First-principles data

| Formula | Symmetry | Case | lab value | Theory | Result |
|---|---|---|---|---|---|
| HgS$_{2}$Zn | P3m1 | - | - | LAK | theoretical band gap 0.98 eV |
| PbAl2HfO6 | Imm2 | - | - | MACE-MPA-0+D3(BJ) (machine-learned potential) | volume 10.7 Å³ per atom |
| Ga$_{3}$N$_{4}$Sb | P-43m | - | - | DFT-LDA | density of states within about 0.2 eV of the Fermi level 0.258 states/eV per atom |
| Bi$_{6}$PbTe$_{10}$ | R-3m | under biaxial strain of -2.25% in the (0001) plane, other dimensions fixed | - | PBE+D3(BJ) | energy relative to the unstrained cell 11.66 meV/atom; mean in-plane stress, positive in tension -2.433 GPa |
| NiPb$_{2}$ | Pnnm | - | - | PET-OMat-S (machine-learned potential) | formation energy 0.08 eV per atom |
| GeRu$_{2}$Si | P2$_{1}$ | - | - | DFT (PBEsol) | lattice constant a 4.754 Å; lattice constant b 4.762 Å; lattice constant c 4.769 Å; density 9.318 g/cm³; mean distance to the nearest neighbour 2.411 Å; β of the conventional cell 90.95 ° |
| carbon dioxide | C2/c | - | CO2 (Pa-3): volume = 14.82 Å³/atom (150 K, diffraction) | MACE-MPA-0 (machine-learned potential) | volume 8.1 Å³ per atom |
| GaO$_{6}$TaTi | P4$_{2}$nm | - | - | DFT (PBE) | volume 11.0 Å³ per atom |